SrScZrN3 (P21/m); r2SCAN; magnetization M 0.00 μB/atom
Cu2TaO4 (P2_1/c, monoclinic); r²SCAN+rVV10; magnetization M 0.00 μB/atom
Ta7Si (P2/m, monoclinic); r2SCAN; magnetization M 0.00 μB/atom
RbNaCoMnSe3 (P212121); r2SCAN; magnetization M 0.00 μB/atom
AgCu2AsS4 (I-42m); r2SCAN; magnetization M 0.00 μB/atom
GeTeS4 (P1); r²SCAN+rVV10; magnetization M 0.00 μB/atom
Mn3Co4Ga5 (P2/m); r2SCAN; magnetization M 1.25 μB/atom
Ca2CrNbN4 (P2/m, monoclinic); r2SCAN; magnetization M 0.00 μB/atom
ScZrAsTe3 (Pmmm, orthorhombic); r2SCAN; magnetization M 0.00 μB/atom
Cs2Os2O3(PO4)2 (R32, rhombohedral); HSE06; magnetization M 0.00 μB/atom
Mn3Ir4Ge (R-3m, rhombohedral); r2SCAN; magnetization M 0.00 μB/atom
LiMn2O4 (lithium manganese(III,IV) oxide) (P4_1, tetragonal); r²SCAN+U; magnetization M 0.00 μB/atom
Be4Mn2B2O11 (Cc); HSE06; magnetization M 0.00 μB/atom
NiW2O6 (P2_1/c, monoclinic); HSE06; magnetization M 0.00 μB/atom
YMoO3 (Pnma, orthorhombic); HSE06; magnetization M 0.00 μB/atom
Zn2CrO4 (Fd-3m, cubic); r²SCAN+U; magnetization M 0.00 μB/atom
BaPbCr2O5 (P21); r²SCAN+U; magnetization M 0.00 μB/atom
PtAlNbO6 (P-1); r2SCAN; magnetization M 0.00 μB/atom
TbH3 (terbium(III) hydride) (Pmma, orthorhombic); r2SCAN (remark: 4f moments left out); magnetization M 0.00 μB/atom
Fe5S8 (P2, monoclinic); r²SCAN+rVV10; magnetization M 0.29 μB/atom
MgZnNiPtS4 (P4_2mc, tetragonal); r²SCAN+rVV10; magnetization M 0.00 μB/atom
VFe (Fd-3m, cubic); OFR2; magnetization M 0.51 μB/atom; vs observed: VFe (Pm-3m): net moment 0.41 μB/atom (roughly)
NaTi(CN2)2 (R-3m, rhombohedral); r2SCAN (remark: the magnetic order is undecided); magnetization M 0.12 μB/atom
FeNi2Cu (P4/mmm, tetragonal); r2SCAN; magnetization M 1.14 μB/atom